## BaP2Ti (space group R-3m)
DFT-r2SCAN results
remark: without LO-TO splitting
top optical phonon: 308 cm⁻¹

## Ni3PtSr2 (space group R-3m), at the lattice parameters of Sr2PtPd3
MACE-MPA-0 (machine-learned potential) results
remark: without LO-TO splitting
top optical phonon: 134 cm⁻¹

## La2Mn2O3Te2 (space group Immm)
PET-OMat-S (machine-learned potential) results
remark: without LO-TO splitting
top optical phonon: 416 cm⁻¹

## O2S (space group P21), under an applied pressure of 6 GPa
HSE06+D3 results
remark: without LO-TO splitting
top optical phonon: 1330 cm⁻¹
expt.: O2S (Aea2) at ambient pressure: highest zone-centre phonon = 1322 cm⁻¹ (infrared absorption)

## Al4SrY (space group F-43m), under biaxial strain of +0.5% in the (110) plane
DFT-HSE06 results
remark: without LO-TO splitting
top optical phonon: 339 cm⁻¹

## CrF6Sb (space group R-3), at the lattice parameters of MoSbF6
PBEsol0 results
remark: doubtful: it relaxed to a cell whose proportions differ from the given one's by over 8%; without LO-TO splitting
top optical phonon: 593 cm⁻¹

## Ca3O6Sc2 (space group I4/mmm), at the lattice parameters of Ca3Al2O6
DFT-PBEsol results
remark: without LO-TO splitting
top optical phonon: 824 cm⁻¹

## Ge2LaMg (space group P4/mmm)
DFT-PBEsol results
remark: without LO-TO splitting
top optical phonon: 220 cm⁻¹

## HfOTi2 (space group Cmmm)
DFT-HSE06 results
remark: without LO-TO splitting
top optical phonon: 555 cm⁻¹

## Ir2RuW (space group P4/mmm)
PET-OMat-S (machine-learned potential) results
remark: without LO-TO splitting
top optical phonon: 187 cm⁻¹

## As2Ga2In5P5 (space group R3m), under an applied pressure of 1 GPa
PET-OMat-S (machine-learned potential) results
remark: without LO-TO splitting
top optical phonon: 349 cm⁻¹

## Fe2GeMn4Si (space group P-4m2), under an applied pressure of 4 GPa
DFT-PBEsol results
remark: doubtful; without LO-TO splitting
top optical phonon: 378 cm⁻¹